r2SCAN meta-GGA run on Na2Sb(SO4)F3 in Cmce finished: shortest S–O distance = 1.47 Å, shortest Sb–F distance = 1.98 Å, shortest Na–F distance = 2.36 Å, shortest Na–O distance = 2.37 Å
r2SCAN shifted to the HSE06 gap run on Ba2Mn2OSe2F2 in I4/mmm finished: n(E ⊥ c) at 589 nm = 2.25, index of refraction along c at a wavelength of 589 nm = 2.14
r2SCAN meta-GGA run on Y2CoCuC in P4/mmm finished: 4d orbital population per Y atom (occupied states) = 2.1, band center ε_4d − EF of occupied Y states = -2.31 eV, 3d orbital population per Co atom (occupied states) = 7.7, band center ε_3d − EF of occupied Co states = -2.28 eV, 3d orbital population per Cu atom (occupied states) = 9.7, band center ε_3d − EF of occupied Cu states = -2.95 eV
r2SCAN meta-GGA run on IrIn5 in Pmma finished: ε1 at 633 nm = -12, imaginary part of the relative permittivity at 633 nm = 35
r2SCAN+rVV10 run on La8IrPt3Te4 in R-3m finished: L* value = 59, a* coordinate in CIELAB color space = -3, color parameter b* = -14, metric chroma C*ab = 14
r2SCAN+rVV10 run on Sr2AlTe4 in P21/m finished: V/N = 33.3 A^3/atom
r2SCAN meta-GGA run on BaNbS3 in P63/mmc finished: average partial charge on barium by Bader partitioning = 1.57 e, average partial charge on niobium by Bader partitioning = 1.83 e, average partial charge on sulfur by Bader partitioning = -1.13 e
r2SCAN+rVV10 run on Y4AgTeSe2 in P2/m finished: Drude plasma frequency = 3.03 eV, rms band velocity at the Fermi level = 4.05 ×10⁵ m/s, electrical resistivity times electron MFP = 23.0 ×10⁻¹⁶ Ω m², ωp,min = 2.65 eV, max. plasma freq. = 3.35 eV, product of resistivity and electron mean free path along the most favourable axis = 19.3 ×10⁻¹⁶ Ω m²
r2SCAN meta-GGA run on MgNbB4 in Immm finished: absorption cross section per unit volume of a small sphere in water from 400 to 700 nm = 18 μm²/μm³, absorption cross section per unit volume of a small sphere in water from 700 to 1350 nm = 6.0 μm²/μm³
r2SCAN meta-GGA run on CaNiAl in Pbcm finished: Ca 3d partial density of states at the Fermi level per eV per Ca atom = 0.34, Ni 3d partial density of states at the Fermi level per eV per Ni atom = 0.30, Al 3p partial density of states at the Fermi level per eV per Al atom = 0.37
r2SCAN+rVV10 run on BaSnAs in P4/nmm finished: interband imaginary permittivity ε″ at 0.5 eV = 1.5, interband imaginary permittivity ε″ at 0.75 eV = 2.1, interband imaginary permittivity ε″ at 1 eV = 2.3, interband imaginary permittivity ε″ at 1.25 eV = 7.5, interband imaginary permittivity ε″ at 1.5 eV = 10, interband imaginary permittivity ε″ at 2 eV = 9.3
r2SCAN meta-GGA run on AuTi4N3 in P63/mmc (remark: metallic, and in good metals electrons carry most of the heat) finished: ratio of bulk modulus to shear modulus = 2.00, compressional wave velocity = 6.99 km/s, vt = 3.83 km/s, vm = 4.27 km/s, Debye temperature (ΘD) = 565 K, minimum lattice contribution to the thermal conductivity = 1.6 W/m·K
r2SCAN+SOC run on Cs5BrF4 in C2/m finished: hole-band spin splitting = 0.00 meV, k-linear spin-splitting coefficient of the valence band = 0.00 eV Å, spin-splitting energy ΔE (CB) = 0.00 meV, spin-splitting coefficient αCB = 0.00 eV Å
r2SCAN meta-GGA run on LuCrOS2 in C2/m finished: electron effective mass for density of states calculations = 1.5 m₀, conduction-band effective DOS at 300 K = 4.7e+19 per cm³, energy offset of the next same-spin conduction band = 0.38 eV, energy distance to the bottom of the conduction band of opposite spin = 0.06 eV, hole effective mass mp* = 0.41 m₀, hole DOS effective mass = 0.50 m₀
r2SCAN+U run on Tb2CuGe4O12 in P-1 finished: EFG Vzz (Cu) = -15.0 ×10²¹ V/m², EFG asymmetry parameter η at the Cu site = 0.02, absolute value of the nuclear quadrupole coupling constant of copper = 79.9 MHz, highest Cu NQR frequency = 40.0 MHz
r2SCAN meta-GGA run on ScFe4B2 in Cmmm finished: elastic constant C11 = 265 GPa, elastic constant C12 = 78.1 GPa, elastic constant C13 = 185 GPa, elastic constant C22 = 375 GPa, elastic constant C23 = 78.4 GPa, elastic constant C33 = 198 GPa
r2SCAN meta-GGA run on NaNdP4O12 in P21/c finished: V/N = 13.1 A^3/atom; vs lab value: volume = 12.98 Å³/atom (diffraction)
r2SCAN meta-GGA run on PtRh5Te8 in F-43m finished: reflectivity (450 nm) = 45 %, reflectivity (550 nm) = 50 %, reflectivity (633 nm) = 52 %, reflectivity (650 nm) = 51 %
HSE06 hybrid DFT run on La3CTe2 in C2/c finished: computed band gap = 0.00 eV
r2SCAN meta-GGA run on Th2(BO4)(PO4) in P21/c finished: elastic constant C46 = -6.9 GPa
r2SCAN+rVV10 run on SrAl in R-3m finished: density of states at the Fermi level = 0.40 per eV per atom
r2SCAN meta-GGA run on WAl in P4/nmm finished: bare conduction-electron plasma energy Ep = 4.55 eV, minimum principal-axis bare plasma energy ħω_p,min = 2.99 eV, lowest bulk plasmon energy = 21.26 eV, αs (opaque sample) = 54 %, daylight transmittance of a 10 nm film = 30 %, width of the photon-energy range with hyperbolic dispersion = 0.15 eV
r2SCAN+rVV10 run on La6SnSe3S2 in C2/m finished: bare conduction-electron plasma energy Ep = 3.20 eV, minimum principal-axis bare plasma energy ħω_p,min = 2.82 eV, lowest bulk plasmon energy = 11.74 eV, αs (opaque sample) = 56 %, daylight transmittance of a 10 nm film = 58 %, width of the photon-energy range with hyperbolic dispersion = 0.00 eV
r2SCAN meta-GGA run on Y3Ir2Ge3 in Cmcm finished: bare conduction-electron plasma energy Ep = 3.02 eV, minimum principal-axis bare plasma energy ħω_p,min = 2.36 eV, lowest bulk plasmon energy = 16.63 eV, αs (opaque sample) = 51 %, daylight transmittance of a 10 nm film = 34 %, width of the photon-energy range with hyperbolic dispersion = 0.00 eV
r2SCAN+rVV10 run on C14H4Cl2N2O6 in P21/c finished: 2p orbital population per C atom (occupied states) = 2.6, VBM-referenced center of mass of the occupied C 2p partial DOS = -5.01 eV, 1s orbital population per H atom (occupied states) = 0.7, VBM-referenced center of mass of the occupied H 1s partial DOS = -5.65 eV, 2p orbital population per O atom (occupied states) = 4.4, VBM-referenced center of mass of the occupied O 2p partial DOS = -3.43 eV
r2SCAN+rVV10 run on C8H8Cl3N3O4S2 in P-1 finished: heat of formation = -0.33 eV/atom
r2SCAN meta-GGA run on BaZn2(AsO4)2 in R-3 finished: 4p orbital population per As atom (occupied states) = 1.2, VBM-referenced center of mass of the occupied As 4p partial DOS = -4.62 eV, 2p orbital population per O atom (occupied states) = 5.1, VBM-referenced center of mass of the occupied O 2p partial DOS = -2.45 eV
r2SCAN meta-GGA run on YZr2Rh3 in P4/mmm finished: shortest Zr–Rh distance = 2.75 Å, shortest Y–Rh distance = 3.07 Å
r2SCAN meta-GGA run on Sc2ZrZnC in P4/mmm finished: Drude plasma frequency = 1.95 eV, rms band velocity at the Fermi level = 2.57 ×10⁵ m/s, electrical resistivity times electron MFP = 35.5 ×10⁻¹⁶ Ω m², ωp,min = 1.86 eV, max. plasma freq. = 2.10 eV, product of resistivity and electron mean free path along the most favourable axis = 31.5 ×10⁻¹⁶ Ω m²
r2SCAN meta-GGA run on Fr2PtF6 in P-3m1 finished: energy spacing of the two uppermost valence bands = 0.00 eV
r2SCAN+U run on Sr2Fe2O5 in Pbam finished: average Bader volume per Sr atom = 15.9 Å^3, average Bader volume per Fe atom = 8.9 Å^3, average Bader volume per O atom = 13.5 Å^3
r2SCAN meta-GGA run on NbFeIrPt in I-4m2 finished: bare conduction-electron plasma energy Ep = 5.32 eV, αs (opaque sample) = 43 %, daylight transmittance of a 10 nm film = 14 %, width of the photon-energy range with hyperbolic dispersion = 0.00 eV, average imaginary part of the interband relative permittivity (800–2500 nm) = 24